Q: What does DFT-PBE give for YScO₃ (yttrium scandate) (I4/mcm)?
A: The V/N is 12.6 Å^3/atom.

Task: estimate the DFT-PBEsol result for ordered InP₀.₅As₀.₅ (P4̄m2).
Answer: V/N 26.8 Å^3/atom

Q: What does GFN1-xTB (tight binding) give for ordered Si₀.₅Ge₀.₅ (Cm)?
A: The V/N is 23.1 Å^3/atom.

Q: What does PET-OMat-S (machine-learned potential) give for Li4MnCo3O8 (R-3m) (-3% biaxial strain in the (0001) plane)?
A: The V/N is 8.0 Å^3/atom.

Task: estimate the optB88-vdW result for WSSe (P6̄m2) (under an applied pressure of 3 GPa).
Answer: V/N 18.8 Å^3/atom

Q: What does PET-OMat-S (machine-learned potential) give for C40 vanadium disilicide ((101̄0) in-plane biaxial strain of -1.5%)?
A: The V/N is 12.5 Å^3/atom.
In the lab, unstrained VSi2 (P6422) shows a volume of 12.82 Å³/atom (diffraction).

Task: estimate the PET-OMat-S (machine-learned potential) result for GeHfCSn (R3m) (under an applied pressure of 3 GPa).
Answer: V/N 20.4 Å^3/atom

Task: estimate the DFT-PBEsol result for ScY₃Si₆N₈O₆ (Cm).
Answer: V/N 11.5 Å^3/atom

Q: What does CHGNet 0.3.0 (machine-learned potential) give for InNaO (P4/mmm) (+0.75% biaxial strain in the (001) plane)?
A: The V/N is 17.9 Å^3/atom.

Q: What does PET-OMat-S (machine-learned potential) give for ordered Hf₀.₂₅Ti₀.₂₅Zr₀.₅O₂ (I4̄2m) ((110) in-plane biaxial strain of +0.75%)?
A: The V/N is 11.3 Å^3/atom.

Q: What does rev-vdW-DF2 give for CsCl-type LaIn?
A: The V/N is 30.3 Å^3/atom.

Q: What does DFT-PBE give for Ag (Fm-3m) (at 4 GPa)?
A: The V/N is 17.1 Å^3/atom.
In experiments on Ag (Fm-3m) at ambient pressure, the volume is 16.87 Å³/atom (diffraction).

Q: What does DFT (r2SCAN) give for Mn3PtO (P-4m2)?
A: The V/N is 13.5 Å^3/atom.

Q: What does DFT-PBEsol give for ordered CsPbCl₁.₅I₀.₅Br (Pmm2)?
A: The V/N is 39.3 Å^3/atom.

Task: estimate the SevenNet-l3i5 (machine-learned potential) result for HFeO2 (Cmcm) (started as C2/m).
Answer: V/N 9.1 Å^3/atom
Measurements on it find a volume of 9.26 Å³/atom (diffraction).

Task: estimate the PET-OMat-S (machine-learned potential) result for W₂VTi (P2/m).
Answer: V/N 15.5 Å^3/atom

Q: What does DFT-PBEsol give for ordered Ta₀.₂Nb₀.₈N (P6̄m2) (uniaxial strain ∥ [112̄0]: +2%)?
A: The V/N is 10.8 Å^3/atom.

Task: estimate the DFT-PBE result for WV₃Hf₉P (P6₃/mmc).
Answer: V/N 19.4 Å^3/atom

Task: estimate the PET-MAD-S 1.6 (machine-learned potential) result for LiCs₅Se₃ (P6̄2m) (under an applied pressure of 2 GPa).
Answer: V/N 37.2 Å^3/atom

Q: What does DFT-PBEsol give for Fe6SnGe2Si3 (P3m1)?
A: The V/N is 13.7 Å^3/atom.

Q: What does PBE+D3(BJ) give for AlPS4 (P-42c)?
A: The V/N is 23.3 Å^3/atom.
When AlPS4 (P222) is measured, the volume is 23.99 Å³/atom (diffraction).

Q: What does MEAM (force field) give for Co₂Mn (P3̄m1)?
A: The V/N is 11.3 Å^3/atom.

Task: estimate the DFT-PBEsol result for beta-copper(II) pyrophosphate (under an applied pressure of 6 GPa).
Answer: V/N 10.4 Å^3/atom
Measurements on Cu2P2O7 (C2/m) at ambient pressure find a volume of 10.91 Å³/atom (diffraction).

Q: What does PET-MAD-S 1.6 (machine-learned potential) give for chalcopyrite zinc germanium phosphide (I4̄2d)?
A: The V/N is 20.0 Å^3/atom.
As measured, it has a volume of 20.05 Å³/atom (diffraction).